[PBEsol] B2 CuY: density of states within about 0.4 eV of the Fermi level = 0.718 states/eV per atom, shear modulus (Hill average) = 36.97 GPa, Young's modulus (Hill average) = 95.85 GPa, elastic constant C11 = 122.0 GPa, elastic constant C12 = 56.60 GPa, elastic constant C44 = 40.14 GPa; vs experiment: C11 = 113.4 GPa (300 K, experiment quoted from Morris et al. 2004), C12 = 48.4 GPa (300 K, experiment quoted from Morris et al. 2004), C44 = 32.3 GPa (300 K, experiment quoted from Morris et al. 2004)
[r2SCAN] C4CrNb3 [Pm-3m, No. 221], biaxially strained by -1% in the (001) plane: density = 7.359 g/cm³, mean distance to the nearest neighbour = 2.193 Å, shortest distance from Nb to its first shell of neighbours = 2.193 Å, longest distance from Nb to its first shell of neighbours = 2.222 Å, strain normal to the (001) plane = 0.338 %
[LDA] GaAsO4 [Cmmm]: transverse speed of sound in a polycrystal = 3.807 km/s, elastic Debye temperature = 598.9 K
[r2SCAN+D3(BJ)] ordered CaAl0.5Ga0.5NbO5 [C2, No. 5]: hole mass (harmonic mean over directions) = 2.479 m_e
[PET-OMAD-S (machine-learned potential)] InPSZn [R3m, No. 160] (remark: without LO-TO splitting): top optical phonon = 339 cm-1
[HSE06] TaTiC [Pmmn]: computed band gap = 0.00 eV
[r2SCAN+SOC] Ba2Ir [P6_3mc, No. 186]: density of states within about 0.2 eV of the Fermi level = 0.675 states/eV per atom
[PBEsol] calcium orthosilicate (Ca2SiO4) [P2_1/m, No. 11] (remark: doubtful): hole mass (harmonic mean over directions) = 2.788 m_e
[BEEF-vdW] BiSbSeTe2 [P2/m, No. 10], +1.5% [010] uniaxial strain: computed band gap = 0.26 eV
[LDA] AsCa4OSb [I4mm, No. 107]: computed smallest direct gap = 1.132 eV
[N12] BeCd4S5 [I-4, No. 82], P = 1 GPa: mean electronic relative permittivity = 5.657, long-wavelength refractive index (mean over directions) = 2.378, birefringence (extraordinary less ordinary index) = 0.010
[MACE-MPA-0 (machine-learned potential)] B2CsNbO6 [R-3m, No. 166]: volume = 14.9 Å³/atom; vs experiment: B2CsNbO6 (Pmn21): volume = 14.58 Å³/atom (diffraction)
[PBEsol] AcCsSSe [P2/m, No. 10] (remark: doubtful): hole mass (harmonic mean over directions) = 0.615 m_e
[r2SCAN+SOC] AuInN2Zr4 [P-6m2, No. 187]: volume = 17.0 Å³/atom
[r2SCAN] Ca2PdAuP2 [P-6m2]: computed band gap = 0.00 eV
[PET-OMat-S (machine-learned potential)] ordered TaW0.5Mo1.5 [P4/mmm, No. 123]: bulk modulus = 240 GPa
[r2SCAN] aluminium arsenide (AlAs), biaxially strained by +2% in the (111) plane, cell otherwise fixed: computed smallest direct gap = 2.182 eV; vs experiment: unstrained AlAs (F-43m): smallest direct gap = 3.1 eV
[r2SCAN] Cl6IrLiRb2 [I4/m, No. 87] (remark: doubtful): energy of formation = -1.62 eV/atom
[r2SCAN] Hf3ZrTi2Au3Cu3 [Cmm2], +2.4% uniaxial strain along [001]: longest distance from Hf to its first shell of neighbours = 3.454 Å, mean transverse strain = -0.905 %
[r2SCAN] Ag2CdGeSe2Te2 [C2, No. 5], biaxially strained by -0.75% in the (100) plane: lowest optical phonon at the zone centre (negative if imaginary) = 27.63 cm⁻¹
[PBEsol] ordered Cs0.5Rb0.5KS [P4mm, No. 99]: volume = 33.7 Å³/atom
[RPA@r2SCAN] Al2HfSi [I-4m2, No. 119]: energy of formation = -0.33 eV/atom
[PBEsol] BrCdCs2 [Cmcm, No. 63]: energy of formation = -0.92 eV/atom
[DD-RSH-CAM] BrCl3PdRb2 [Amm2, No. 38]: computed band gap = 5.77 eV
[SevenNet-l3i5 (machine-learned potential)] PbZnS2 [Pmn21]: volume = 25.6 Å³/atom
[r2SCAN+D3(BJ)] MgTi2Cu3 [P4/mmm]: volume = 14.3 Å³/atom
[PET-OMat-S (machine-learned potential)] Au8FeMnSc2 [I4/mmm, No. 139]: energy of formation = -0.41 eV/atom
[r2SCAN] ordered Sr0.5Ca0.5SnO3 [Imm2, No. 44] (remark: without LO-TO splitting): top optical phonon = 757 cm-1
[PBEsol] AlOSe2Y [P4/nmm, No. 129]: energy of formation = -1.95 eV/atom
[HSE06] As2BaNbRh [I-4m2, No. 119] (remark: doubtful: it includes the strain energy of another functional's geometry): energy of formation = -0.96 eV/atom
[PBEsol] In5Sr [P6/mmm, No. 191], [11-20], [0001] shear strain component = +1.12%: density of states within about 0.2 eV of the Fermi level = 0.485 states/eV per atom, energy relative to the unstrained cell = 0.180 meV/atom, shear stress = 0.195 GPa
[PBEsol] CuHfScZn [P4mm, No. 99]: density of states within about 0.2 eV of the Fermi level = 1.103 states/eV per atom, shear modulus (Hill average) = 37.48 GPa, Young's modulus (Hill average) = 100.7 GPa, elastic constant C11 = 132.6 GPa, elastic constant C12 = 87.79 GPa, elastic constant C13 = 97.10 GPa